{"compound": "monoclinic Al2PBr3", "space_group": "P2_1/m", "method": "r²SCAN+rVV10", "E_f [eV/atom]": -0.97}
{"compound": "rock-salt ScAs", "space_group": "Fm-3m", "method": "a learned potential, at 300 K with vibrations, on a structure that the potential relaxed and DFT didn't", "volume at 300 K from a machine-learned potential including vibrational effects [Å³/atom]": 20.38, "experiment": "volume = 20.39 Å³/atom (diffraction)"}
{"compound": "orthorhombic K3InBiAs", "space_group": "Pmc2_1", "method": "r²SCAN", "calculated band gap Eg [eV]": 0.00}
{"compound": "TiNbSe3S3", "space_group": "Pm", "method": "optB88-vdW", "magnetization M [μB/atom]": 0.00}
{"compound": "trigonal KGeAs", "space_group": "P3m1", "method": "HSE", "calculated band gap Eg [eV]": 0.79}
{"compound": "LiDyPb2", "space_group": "P4/mmm", "method": "GGA-PBEsol", "average volume per atom [Å³/atom]": 24.5}
{"compound": "monoclinic Rb2GeIBr3", "space_group": "Cm", "method": "r²SCAN", "static dielectric constant κ": 15.5}
{"compound": "orthorhombic Sr4Zr3(CN2)10", "space_group": "P2_12_12", "method": "r²SCAN", "magnetization M [μB/atom]": 0.00}
{"compound": "elpasolite Cs2AgSbCl6", "method": "HSE06+D3", "calculated band gap Eg [eV]": 2.16}
{"compound": "rhombohedral AgInSe2", "space_group": "R-3m", "method": "HSE", "calculated smallest direct band-gap energy Eg,dir [eV]": 0.27, "experiment": "AgInSe2 (I-42d): band gap = 1.18 eV"}
{"compound": "tetragonal BaNi2P4", "space_group": "I4/mmm", "method": "r²SCAN+rVV10", "average volume per atom [Å³/atom]": 17.4}
{"compound": "hexagonal CdHSeF", "space_group": "P6cc", "method": "r²SCAN", "average volume per atom [Å³/atom]": 19.0}
{"compound": "1T-SnSe2", "method": "r²SCAN's bands with HSE06's correction to the gap (with spin-orbit coupling)", "calculated band gap (+) or band overlap (−) with spin–orbit coupling [eV]": 1.24}
{"compound": "HfZrN2Se", "space_group": "P-3m1", "system": "temperature: 300", "method": "r²SCAN", "largest eigenvalue of κ_lat (r2SCAN, phonon BTE, T = 300 K) [W/(m·K)]": 17.20, "Tr(κL)/3 of the isotopically pure material at 300 K (BTE, r2SCAN functional) [W/(m·K)]": 14.14, "four-phonon contribution to the total scattering rate of heat-carrying phonons at 300 K (BTE, r2SCAN) [%]": 5, "phonon mean-free-path at a normalised accumulated thermal conductivity of 0.5 at 300 K (Peierls–Boltzmann equation, r²SCAN) [nm]": 35.6}
{"compound": "monoclinic Sn5SiO4(PO4)2", "space_group": "Cc", "method": "r²SCAN+rVV10", "calculated band gap Eg [eV]": 3.72}
{"compound": "α-LaS2", "method": "r²SCAN", "crystallographic density Dx [g/cm3]": 4.81, "energy relative to competing phases [meV atom⁻¹]": -8, "cohesive energy of the solid [eV/atom]": 5.43, "experiment": "LaS2 (phase not stated): density = 4.77 g/cm³ (pycnometry), cohesive energy = 377.81 kcal/mol, or 5.4611 eV per atom"}
{"compound": "tetragonal TaCo2Si2", "space_group": "I4/mmm", "method": "r²SCAN+rVV10", "magnetization M [μB/atom]": 0.00}
{"compound": "hexagonal BaSn3", "space_group": "P6_3/mmc", "method": "GGA-PBE", "crystallographic density Dx [g/cm3]": 6.32, "energy relative to competing phases [meV atom⁻¹]": -18, "cohesive energy of the solid [eV/atom]": 3.32, "DOS at EF [per eV per atom]": 0.43}
{"compound": "rhombohedral PtGeSe", "space_group": "R3", "method": "r²SCAN+rVV10", "average volume per atom [Å³/atom]": 18.4, "experiment": "PtGeSe (Pca21): volume = 18.24 Å³/atom (diffraction)"}
{"compound": "rhombohedral K2PbSnO3", "space_group": "R3m", "method": "PBE with spin-orbit coupling", "VBM spin splitting (PBE) [meV]": 32, "VBM Rashba coupling constant α at the GGA-PBE level [eV Å]": 0.76, "share of the valence edge's spins on one axis in PBE [%]": 50, "spin-splitting energy at the bottom of the conduction band at the PBE level [meV]": 21, "PBE Rashba coefficient αR at the CBM [eV Å]": 0.59}
{"compound": "Na2Sn2Ge2O7", "space_group": "P321", "method": "r²SCAN", "E_f [eV/atom]": -1.76}
{"compound": "(N2O4)(Br2)", "space_group": "P-1", "method": "HSE", "calculated band gap Eg [eV]": 3.09}
{"compound": "Cs3HgAsS", "space_group": "P63mc", "method": "r²SCAN+rVV10", "average volume per atom [Å³/atom]": 49.4}
{"compound": "KNaPb2O3", "space_group": "P213", "method": "r²SCAN", "E_f [eV/atom]": -1.38}